compound & space group & system & theory & remark & result & expt. \\
\hline
rhombohedral PbBi2TiO6 & R3 & biaxially strained by +2% in the (0001) plane & PBE0 & doubtful: the k-points may have missed a band edge, or a crossing of bands & calculated Eg^dir 4.037 eV & - \\
rhombohedral Hf4TiCN4 & R3m & - & MACE-MPA-0 (machine-learned potential) & - & incompressibility 271 GPa & - \\
AuPdSnBi & P3m1 & - & MACE-MPA-0 (machine-learned potential) & - & incompressibility 76 GPa & - \\
AlB5N6 & P-6m2 & - & PBE+D3(BJ) & - & lattice constant a 2.643 Å; theoretical density 2.241 g/cm3; mean NN distance 1.526 Å & - \\
tetragonal SrCaRu2O6 & I-42m & uniaxial strain ∥ [100]: +2% & LDA & - & volume 11.3 Å^3/atom & - \\
monoclinic Ag2Co2O3 & P21/c & - & PBE+U & - & lattice constant a 6.176 Å; b lattice parameter 6.065 Å; cell length c 5.614 Å; lattice parameter β (conventional cell) 115.9 degrees & - \\
Ag & - & - & CHGNet 0.3.0 (machine-learned potential) & - & longitudinal acoustic velocity (polycrystalline average) 3.110 km/s; shear sound speed (polycrystalline) 1.300 km/s; Debye temperature derived from elastic moduli 167.2 K & longitudinal speed of sound 3.63 km/s (ultrasonic), transverse speed of sound 1.61 km/s (polycrystal, 295 K), Debye temperature 225 K (fcc) \\
rutile HfO2 & - & biaxially strained by -3% in the (001) plane & GGA-PBE & - & elastic strain energy 27.22 meV per atom; avg. in-plane stress (+ = tension) -11.45 GPa & - \\
YVO3 & Pnma & started as Pnma & PET-OMat-S (machine-learned potential) & - & volume 11.7 Å^3/atom & volume 11.14 Å³/atom (diffraction) \\
cubic PrFe4Co3O12 & Im-3 & - & PBE+U & - & formation enthalpy -1.77 eV/atom & - \\
rhombohedral SrMgOS & R3m & 16 GPa & HSE06@PBE & - & calculated Eg^dir 3.663 eV & - \\
rhombohedral Cd4S2SeTe & R3m & biaxially strained by +1% in the (0001) plane & GGA-PBEsol & - & volume 28.2 Å^3/atom & - \\